Simulation summary

BaAl$_2$TiO$_6$ [#155] by r²SCAN+D3(BJ)-ATM => hole eff. mass (directional harmonic avg.) 1.008 m_0
BeZn2S2Se [P3m1] by mBJ => hole eff. mass (directional harmonic avg.) 0.521 m_0
LiCuCl$_2$ [#166] by PBE+D3 => hole eff. mass (directional harmonic avg.) 2.087 m_0
Sc$_5$Ga$_2$N$_7$ [#166], (0001) biaxial strain, ε = +1% by DFT (PBE) => hole eff. mass (directional harmonic avg.) 0.631 m_0, strain energy E$_s$ 3.036 meV atom⁻¹, direction-averaged in-plane stress σ$_{ip}$ (positive for tension) 4.562 GPa
Sr$_2$ZrSnO$_6$ [#38] by DFT (PBEsol) (remark: doubtful) => hole eff. mass (directional harmonic avg.) 1.341 m_0
YSc$_2$Al$_2$N$_5$ [#160] by DFT (PBEsol) (remark: doubtful: the gap is so narrow that the bands may be inverted) => hole eff. mass (directional harmonic avg.) 0.428 m_0
ZrO$_2$ (zirconia) [#29], (100) biaxial strain, ε = -2.4% by DFT (PBE) => hole eff. mass (directional harmonic avg.) 1.717 m_0, strain energy E$_s$ 16.85 meV atom⁻¹, direction-averaged in-plane stress σ$_{ip}$ (positive for tension) -9.449 GPa
Ruddlesden-Popper strontium orthotitanate [#139], under an applied pressure of 8 GPa by GLLB-SC (remark: doubtful) => hole eff. mass (directional harmonic avg.) 1.785 m_0
Na$_3$CoO$_3$ [#217], under uniaxial strain of -1.5% in the [001] direction by DFT (PBE) (remark: doubtful) => hole eff. mass (directional harmonic avg.) 2.464 m_0
Cs$_2$LiVO$_4$ [#36], (001) biaxial strain, ε = +2% by PBE+U (remark: doubtful) => hole eff. mass (directional harmonic avg.) 7.468 m_0
SnHgS$_2$ [#160], at the lattice parameters of PbHgS$_2$ by r²SCAN+rVV10 => hole eff. mass (directional harmonic avg.) 0.835 m_0
ordered Si$_{0.5}$Ge$_{2.5}$P$_4$ [#9] by DFT (PBE) (remark: doubtful: the gap is so narrow that the bands may be inverted) => hole eff. mass (directional harmonic avg.) 0.533 m_0
BaHfN$_2$ [#160] by DFT (PBEsol) (remark: doubtful) => hole eff. mass (directional harmonic avg.) 1.487 m_0
Mg3CdZn2Te6 [P3m1] by DFT (PBE) => hole eff. mass (directional harmonic avg.) 0.340 m_0, G$_H$ 14.62 GPa, E$_{VRH}$ 38.70 GPa, elastic stiffness c11 59.01 GPa, elastic stiffness c12 25.92 GPa
BiSbSe3, sheet, +2.4% biaxial strain in its plane by DFT-LDA (remark: doubtful) => hole eff. mass (directional harmonic avg.) 0.881 m_0
LuAlO$_3$ (LuAP) [#161], at the lattice parameters of InAlO$_3$ by DFT (PBE) => hole eff. mass (directional harmonic avg.) 1.753 m_0
zinc-blende AlP [F-43m], +1.6% biaxial strain in the (111) plane, other dimensions held by DFT (PBEsol) => hole eff. mass (directional harmonic avg.) 0.340 m_0, strain energy E$_s$ 6.745 meV atom⁻¹, direction-averaged in-plane stress σ$_{ip}$ (positive for tension) 3.190 GPa
CsSb2Se4 [P-1], +3% biaxial strain in the (001) plane by DFT (PBEsol) => hole eff. mass (directional harmonic avg.) 0.736 m_0, strain energy E$_s$ 5.832 meV atom⁻¹, direction-averaged in-plane stress σ$_{ip}$ (positive for tension) 1.031 GPa
BaTi2O5 [C2], -3.6% biaxial strain in the (100) plane by DFT (r2SCAN) => hole eff. mass (directional harmonic avg.) 2.112 m_0
BaSr2Cl6 [P-6], -4.5% biaxial strain in the (0001) plane, other dimensions held by BLYP (remark: doubtful) => hole eff. mass (directional harmonic avg.) 1.234 m_0
R-manganese dioxide by DFT (PBE) => hole eff. mass (directional harmonic avg.) 1.765 m_0, maximum atom-resolved spin moment 2.597 Bohr magnetons [measured: MnO2 (rutile, P42/mnm): ordered moment = 2.34 μB (for Mn, neutron scattering)]
Ba2Si [Fm-3m] by BLYP+D3(BJ) => hole eff. mass (directional harmonic avg.) 0.466 m_0, G$_H$ 9.26 GPa, E$_{VRH}$ 24.74 GPa, elastic stiffness c11 54.57 GPa, elastic stiffness c12 10.34 GPa
ZnPb$_3$O$_4$ [#99], under uniaxial strain of -0.5% in the [100] direction by r²SCAN+rVV10 => hole eff. mass (directional harmonic avg.) 1.514 m_0, strain energy E$_s$ 0.028 meV atom⁻¹, applied uniaxial stress (σ > 0 for tension) -0.072 GPa
Pb3Ge3WO12 [R3], +1% biaxial strain in the (0001) plane by DFT (PBEsol) (remark: doubtful) => hole eff. mass (directional harmonic avg.) 4.913 m_0